First-principles data

At the PET-OMat-S (machine-learned potential) level, NbVC (space group P3m1) shows a Voigt–Reuss–Hill shear modulus of 75.40 GPa, a Hill-averaged Young's modulus of 201.7 GPa, a single-crystal elastic constant C11 of 375.8 GPa, a single-crystal elastic constant C12 of 122.6 GPa, a single-crystal elastic constant C13 of 127.2 GPa and a single-crystal elastic constant C33 of 358.8 GPa.
According to PET-MAD-S 1.6 (machine-learned potential), Hf2TiN2 (space group P2/m) has a Voigt–Reuss–Hill shear modulus of 110.9 GPa, a Hill-averaged Young's modulus of 277.3 GPa, a maximum zone-centre vibrational frequency of the computational cell of 556.5 cm^-1, a Poisson's ratio ν_H in the Hill approximation of 0.250, a longitudinal sound speed in the polycrystalline material of 5.492 km s⁻¹ and a polycrystalline shear wave velocity of 3.169 km s⁻¹.
At the DFT (PBEsol) level, Hg4Te3Se (space group P-43m) shows a Voigt–Reuss–Hill shear modulus of 13.61 GPa, a Hill-averaged Young's modulus of 37.01 GPa, a single-crystal elastic constant C11 of 54.44 GPa, a single-crystal elastic constant C12 of 38.82 GPa and a single-crystal elastic constant C44 of 19.73 GPa.
When PbSe (Fm-3m) is measured, the shear modulus is 25.9 GPa (clausthalite), the Young's modulus is 66.9 GPa (clausthalite), the C11 is 123.7 GPa (300 K), the C12 is 19.3 GPa (300 K), the C44 is 15.53 GPa (cubic, single crystal, 298 K) and the Poisson's ratio is 0.29 (300 K, ultrasonic pulse-echo). According to DFT (PBE), rock-salt PbSe has a Voigt–Reuss–Hill shear modulus of 26.73 GPa, a Hill-averaged Young's modulus of 67.34 GPa, a single-crystal elastic constant C11 of 113.7 GPa, a single-crystal elastic constant C12 of 13.29 GPa, a single-crystal elastic constant C44 of 17.04 GPa and a Poisson's ratio ν_H in the Hill approximation of 0.260.
According to PET-OMat-S (machine-learned potential), RuIr2NiSi8 (space group P2/m) has a Voigt–Reuss–Hill shear modulus of 43.08 GPa, a Hill-averaged Young's modulus of 118.8 GPa and a maximum zone-centre vibrational frequency of the computational cell of 379.5 cm^-1.
In experiments on LiNbO3 (R3c), the shear modulus is 68 GPa, the Young's modulus is 170 GPa, the C11 is 203 GPa (single crystal), the C12 is 55 GPa (single crystal, 298 K), the C13 is 75 GPa (single crystal) and the C33 is 245 GPa (trigonal, single crystal, 298 K). At the PET-OMat-S (machine-learned potential) level, ferroelectric LiNbO3 (space group R3c) shows a Voigt–Reuss–Hill shear modulus of 54.91 GPa, a Hill-averaged Young's modulus of 140.4 GPa, a single-crystal elastic constant C11 of 183.2 GPa, a single-crystal elastic constant C12 of 59.31 GPa, a single-crystal elastic constant C13 of 64.76 GPa and a single-crystal elastic constant C33 of 209.5 GPa.
According to PET-OMAD-S (machine-learned potential), Sn2GeSi3N8 (space group Pm) has a Voigt–Reuss–Hill shear modulus of 65.81 GPa, a Hill-averaged Young's modulus of 169.8 GPa, a maximum zone-centre vibrational frequency of the computational cell of 977.3 cm^-1, a ΔH_mix relative to Sn3Si3N8 (Pm) and Ge3Si3N8 (Pm) of 18.91 meV atom⁻¹, a Poisson's ratio ν_H in the Hill approximation of 0.290 and a H_V (empirical estimate) of 9.937 GPa.
According to MACE-MPA-0 (machine-learned potential), Sn3Ge4Si2C (space group Cm) has a Voigt–Reuss–Hill shear modulus of 27.37 GPa, a Hill-averaged Young's modulus of 71.51 GPa, a maximum zone-centre vibrational frequency of the computational cell of 440.8 cm^-1, a ΔH_mix relative to Sn3Ge4Si3 (Cm) and Sn3Ge4C3 (Cm) of 19.70 meV atom⁻¹, a Poisson's ratio ν_H in the Hill approximation of 0.306 and a H_V (empirical estimate) of 4.133 GPa.
According to MACE-MPA-0 (machine-learned potential), Fe8CN (space group Fm-3m) has a Voigt–Reuss–Hill shear modulus of 96.53 GPa, a Hill-averaged Young's modulus of 253.4 GPa, a maximum zone-centre vibrational frequency of the computational cell of 586.0 cm^-1, a ΔH_mix relative to Fe4N (Pm-3m) and Fe4C (Pm-3m) of 19.41 meV atom⁻¹, a Poisson's ratio ν_H in the Hill approximation of 0.312 and a longitudinal sound speed in the polycrystalline material of 6.955 km s⁻¹.
According to PET-OMat-S (machine-learned potential), TiTa7Al2C6 (space group P3m1) has a Voigt–Reuss–Hill shear modulus of 147.5 GPa, a Hill-averaged Young's modulus of 362.0 GPa, a single-crystal elastic constant C11 of 414.6 GPa, a single-crystal elastic constant C12 of 124.1 GPa, a single-crystal elastic constant C13 of 134.8 GPa and a single-crystal elastic constant C33 of 373.9 GPa.
According to PET-MAD-S 1.6 (machine-learned potential), K4PtPd (space group R-3m) has a Voigt–Reuss–Hill shear modulus of 7.38 GPa, a Hill-averaged Young's modulus of 19.30 GPa, a single-crystal elastic constant C11 of 26.33 GPa, a single-crystal elastic constant C12 of 11.76 GPa, a single-crystal elastic constant C13 of 12.54 GPa and a single-crystal elastic constant C33 of 24.28 GPa.
At the DFT (PBEsol) level, Ca3Ag3As2P (space group P-6) shows a Voigt–Reuss–Hill shear modulus of 44.09 GPa, a Hill-averaged Young's modulus of 110.1 GPa, a maximum zone-centre vibrational frequency of the computational cell of 255.5 cm^-1, a ΔH_mix relative to CaAgP (P-62m) and CaAgAs (P-62m) of 0.540 meV atom⁻¹, a Poisson's ratio ν_H in the Hill approximation of 0.249 and a longitudinal sound speed in the polycrystalline material of 4.794 km s⁻¹.
According to PET-OMat-S+D3(BJ) (machine-learned potential), ScAlN2 (space group C2) has a Voigt–Reuss–Hill shear modulus of 161.7 GPa and a Hill-averaged Young's modulus of 393.0 GPa.
At the EAM (force field) level, Fe2PtPd (space group Cmmm) shows a Voigt–Reuss–Hill shear modulus of 58.08 GPa, a Hill-averaged Young's modulus of 158.4 GPa and a Poisson's ratio ν_H in the Hill approximation of 0.364.
According to MACE-MPA-0 (machine-learned potential), FeCoB2 (space group Amm2) has a Voigt–Reuss–Hill shear modulus of 150.6 GPa, a Hill-averaged Young's modulus of 375.0 GPa, a Poisson's ratio ν_H in the Hill approximation of 0.245, a longitudinal sound speed in the polycrystalline material of 7.840 km s⁻¹, a polycrystalline shear wave velocity of 4.556 km s⁻¹ and a θ_D from the mean sound velocity of 758.8 K.
At the PET-OMAD-S (machine-learned potential) level, SnPb3Se4 (space group Pm-3m) shows a Voigt–Reuss–Hill shear modulus of 21.85 GPa, a Hill-averaged Young's modulus of 56.93 GPa, a ΔH_mix relative to PbSe (Fm-3m) and SnSe (Fm-3m) of 2.930 meV atom⁻¹, a Poisson's ratio ν_H in the Hill approximation of 0.303, a longitudinal sound speed in the polycrystalline material of 3.138 km s⁻¹ and a polycrystalline shear wave velocity of 1.669 km s⁻¹.
At the SevenNet-0 (machine-learned potential) level, HgZnS2 (space group P3m1) shows a Voigt–Reuss–Hill shear modulus of 18.48 GPa, a Hill-averaged Young's modulus of 49.68 GPa, a single-crystal elastic constant C11 of 76.36 GPa, a single-crystal elastic constant C12 of 43.88 GPa, a single-crystal elastic constant C13 of 35.24 GPa and a single-crystal elastic constant C33 of 98.37 GPa.
At the PET-OMat-S (machine-learned potential) level, CoIr (space group P4/mmm) shows a Voigt–Reuss–Hill shear modulus of 146.7 GPa, a Hill-averaged Young's modulus of 360.4 GPa, a Poisson's ratio ν_H in the Hill approximation of 0.229, a longitudinal sound speed in the polycrystalline material of 5.022 km s⁻¹, a polycrystalline shear wave velocity of 2.978 km s⁻¹ and a θ_D from the mean sound velocity of 421.9 K.
At the DFT-LDA level, SnSiC2 (space group P-4m2) shows a Voigt–Reuss–Hill shear modulus of 126.3 GPa, a Hill-averaged Young's modulus of 307.8 GPa, a maximum zone-centre vibrational frequency of the computational cell of 726.6 cm^-1, a ΔH_mix relative to SiC (F-43m) and SnC (F-43m) of 96.81 meV atom⁻¹, a Poisson's ratio ν_H in the Hill approximation of 0.218 and a longitudinal sound speed in the polycrystalline material of 7.917 km s⁻¹.
At the PET-OMat-S (machine-learned potential) level, PdNiGeSi (space group Pmc21) shows a Voigt–Reuss–Hill shear modulus of 52.61 GPa and a Hill-averaged Young's modulus of 140.1 GPa.
According to PET-OMAD-S (machine-learned potential), Hf6W6Bi3Sb (space group R3) has a Voigt–Reuss–Hill shear modulus of 65.52 GPa, a Hill-averaged Young's modulus of 173.7 GPa, a maximum zone-centre vibrational frequency of the computational cell of 204.2 cm^-1 and a ΔH_mix relative to Hf3W3Sb2 (R32) and Hf3W3Bi2 (R32) of -0.791 meV atom⁻¹.
According to MACE-MPA-0+D3(BJ) (machine-learned potential), W4MoS10 (space group Cm) has a Voigt–Reuss–Hill shear modulus of 39.21 GPa and a Hill-averaged Young's modulus of 97.02 GPa.
According to Stillinger-Weber (force field), Cd4Hg2SeSTe4 (space group C2) has a Voigt–Reuss–Hill shear modulus of 20.59 GPa, a Hill-averaged Young's modulus of 53.88 GPa, a maximum zone-centre vibrational frequency of the computational cell of 327.6 cm^-1, a ΔH_mix relative to Cd2HgSTe2 (Imm2) and Cd2HgSeTe2 (Imm2) of -0.527 meV atom⁻¹, a Poisson's ratio ν_H in the Hill approximation of 0.308 and a longitudinal sound speed in the polycrystalline material of 3.378 km s⁻¹.
According to MACE-MPA-0+D3(BJ) (machine-learned potential), Mg4ZnO5 (space group C2/m) has a Voigt–Reuss–Hill shear modulus of 109.2 GPa, a Hill-averaged Young's modulus of 267.4 GPa, a Poisson's ratio ν_H in the Hill approximation of 0.225, a longitudinal sound speed in the polycrystalline material of 8.488 km s⁻¹, a polycrystalline shear wave velocity of 5.058 km s⁻¹ and a θ_D from the mean sound velocity of 788.8 K.